Computed values

## Cd2SeTe (P3m1), -1.5% biaxial strain in the (11-20) plane, other dimensions held
HSE06@PBE results
calculated direct band gap: 1.029 eV

## GeScSbSe4 (I-4m2), -1.2% uniaxial strain along [001]
r2SCAN meta-GGA results
remark: doubtful: the gap is so narrow that the bands may be crossed or inverted
calculated direct band gap: 0.190 eV

## Mg2ZnO3 (P-3m1, No. 164), +1.6% uniaxial deformation along [0001]
GW (G₀W₀@PBE) results
calculated direct band gap: 5.168 eV

## PdF2-type magnesium difluoride, at 20 gigapascals
GW (G₀W₀@PBEsol) results
calculated direct band gap: 12.47 eV
experiment: MgF2 (P42/mnm) at ambient pressure: optical gap 11.8 eV (single crystal, approximate one-photon absorption edge)

## BeZn3Te4 (Cm), +3% uniaxial strain along [001], other dimensions held
PBE0@PBE results
calculated direct band gap: 2.911 eV

## SbVC2, freestanding sheet, biaxially strained in plane by -1.2%
HSE06 hybrid DFT results
calculated direct band gap: 2.001 eV

## indium(II) telluride (P-6m2, No. 187), biaxially strained by -1.5% in the (0001) plane
PBE0 results
calculated direct band gap: 1.774 eV
experiment: unstrained InTe (I4/mcm): band gap 0.22 eV (polycrystal, optical absorption)

## BaCaZr2O6 (I-42m, No. 121), with the lattice vectors of BaSrZr2O6
HSE06@PBE results
calculated direct band gap: 5.485 eV